compound & symmetry & system & experiment & theory & remark & result \\
\hline
AgCaGe$_{2}$Mn & F222 & - & - & r2SCAN+rVV10 & - & net spin moment 0.81 μ_B/atom \\
AlMoV$_{2}$ & Ama2 & - & - & AM05 & - & ΔE$_{f}$ -0.20 eV per atom \\
CGe$_{3}$Pb$_{4}$ & P-4m2 & -3% (001) biaxial strain & - & HSEsol & - & mean density of states in a window of roughly ±0.2 eV centred on E$_{F}$ 0.173 states/eV per atom; E(ε) − E(0) 13.50 meV atom⁻¹; average in-plane normal stress (+ tensile, − compressive) -2.676 GPa \\
Al$_{3}$Nb$_{2}$Pt & Cmmm & -1% (001) biaxial strain & - & GGA-PBEsol & - & softest optical mode frequency at q = 0 (negative if unstable) 71.78 cm^-1 \\
α-Ti & P6$_{3}$/mmc & uniaxial strain ∥ [1-100]: -0.8% & unstrained Ti (hcp, P63/mmc): electron–phonon coupling constant 0.38 & GGA-PBEsol & - & electron-phonon coupling parameter 0.597; electronic mean free path ℓ at 300 K 2.663 nm \\
SiSrY & P4/nmm & cell parameters taken from SrYGa & - & MS-B86bl & - & mean density of states in a window of roughly ±0.2 eV centred on E$_{F}$ 0.866 states/eV per atom \\
SScZr & P4/nmm & - & - & SOGGA11 & - & mean atomic volume 20.8 Å3/atom \\
SiGe & R-3m & +2% biaxial strain in the (11-20) plane & - & GGA-PBEsol & doubtful: the gap is so narrow that the bands may be crossed or inverted & computed E$_{g}$ (direct) 0.480 eV \\
AgF$_{6}$V & C2/m & uniaxial strain ∥ [010]: -1% & - & GGA-PBEsol & - & first-shell F bond distance (max.) 1.794 Å; average transverse strain 0.477 % \\
MgCd3Te4 & P3m1 & - & - & GW (G0W0 from r2SCAN) & - & computed VBM–CBM gap 2.07 eV \\
CoFe$_{2}$Ge & P4/mmm & - & - & GGA-PBEsol & - & elastic tensor component C$_{33}$ 314.9 GPa; elastic tensor component C$_{44}$ 79.91 GPa; maximum spin magnetic moment on a single atom 2.240 μB \\
K2NaLiS2 & P-4m2 & - & - & GGA-PBEsol & - & mean atomic volume 23.3 Å3/atom \\
Ti3Ir2Pt & P4/mmm & -2.4% biaxial strain in the (001) plane & - & GGA-PBEsol & - & mean density of states in a window of roughly ±0.2 eV centred on E$_{F}$ 1.001 states/eV per atom; E(ε) − E(0) 20.62 meV atom⁻¹; average in-plane normal stress (+ tensile, − compressive) -9.004 GPa \\
Mg2CdO3 & P-3m1 & - & - & GGA-PBEsol & - & incompressibility 153 GPa \\
ordered Zn$_{0.75}$Cd$_{0.25}$S$_{0.25}$Se$_{0.25}$Te$_{0.5}$ & Cm, no. 8 & - & - & PET-MAD-S 1.6 (machine-learned potential) & - & softest optical mode frequency at q = 0 (negative if unstable) 58.05 cm^-1 \\
Al$_{3}$Au$_{2}$Y & P6/mmm & - & - & GGA-PBEsol & - & ΔE$_{f}$ -0.63 eV per atom \\
AuSbAs & P3m1 & - & - & PET-OMAD-S (machine-learned potential) & without LO-TO splitting & ω$_{max}$(Γ) 141 cm^-1 \\
Cl$_{6}$MgSn & R-3 & - & - & DFT-LDA & - & average electron effective mass 0.60 m_0 \\
As$_{2}$CdO$_{6}$ & P-31m & - & volume 10.91 Å³/atom (293 K, diffraction) & DFT-LDA & - & mean atomic volume 10.8 Å3/atom \\
As$_{2}$Nb & P6$_{4}$22 & - & - & GGA-PBEsol & - & ΔE$_{f}$ -0.34 eV per atom \\
ordered InSb$_{0.25}$P$_{0.75}$ & Pm-3m & - & - & HSE & doubtful: it includes the strain energy of another functional's geometry & ΔE$_{f}$ 0.08 eV per atom \\
MgSi$_{3}$Sr & I-4m2 & cell parameters taken from SrMgAl$_{3}$ & - & AM05+SOC & - & mean density of states in a window of roughly ±0.2 eV centred on E$_{F}$ 0.312 states/eV per atom \\
B$_{4}$Ba$_{2}$CoIr$_{2}$Rh & C222 & - & - & HSE & - & mean density of states in a window of roughly ±0.4 eV centred on E$_{F}$ 0.169 states/eV per atom; polycrystalline shear modulus in the Voigt-Reuss-Hill approximation 63.29 GPa; aggregate Young's modulus Y (VRH) 157.7 GPa; maximum zone-centre vibrational frequency of the computational cell 761.6 cm^-1; energy of mixing ΔE$_{mix}$ (reference states: BaIrRhB$_{2}$ and BaIrCoB$_{2}$, both in space group I-4m2) 1.407 meV atom⁻¹; ν (Hill average) 0.246 \\
Bi$_{2}$IrLiO$_{6}$ & R3 & -2.4% (11-20) biaxial strain & - & GGA-PBEsol & - & mean density of states in a window of roughly ±0.2 eV centred on E$_{F}$ 0.480 states/eV per atom; E(ε) − E(0) 5.385 meV atom⁻¹; average in-plane normal stress (+ tensile, − compressive) -2.911 GPa \\
δ-AuSn & P63/mmc & - & volume 22.35 Å³/atom (diffraction) & vdW-DF2 & - & mean atomic volume 27.5 Å3/atom \\
InNi$_{5}$ & P-62m & - & - & r²SCAN & doubtful & polycrystalline shear modulus in the Voigt-Reuss-Hill approximation 59.58 GPa; aggregate Young's modulus Y (VRH) 160.3 GPa; elastic tensor component C$_{11}$ 241.7 GPa; elastic tensor component C$_{12}$ 141.0 GPa; elastic tensor component C$_{13}$ 120.2 GPa; elastic tensor component C$_{33}$ 318.8 GPa \\
PdTe2Se3 & Pm & - & - & DFT-LDA & - & mean atomic volume 23.5 Å3/atom \\
Hg$_{3}$MgSSe$_{2}$Te & Cm & -1.2% (100) biaxial strain & - & mBJ & - & computed E$_{g}$ (direct) 0.980 eV \\
F$_{6}$LuZr & Fm-3m & - & - & GGA-PBEsol & - & incompressibility 87 GPa \\
CdMg$_{2}$STe$_{2}$ & C222 & - & - & HISS & - & computed E$_{g}$ (direct) 1.843 eV; hole effective mass (harmonic mean over directions) 0.442 m_0 \\
rocksalt SeSn & - & +2.4% [110] uniaxial strain, lateral dimensions fixed & - & PET-OMAD-S (machine-learned potential) & - & softest optical mode frequency at q = 0 (negative if unstable) -39.62 cm^-1 \\
Ag$_{8}$Ni & I4/mmm & - & - & r²SCAN & - & lattice constant a 8.612 Å; cell length c 4.000 Å; mass density 10.32 g cm⁻³; average nearest-neighbor distance 2.807 Å \\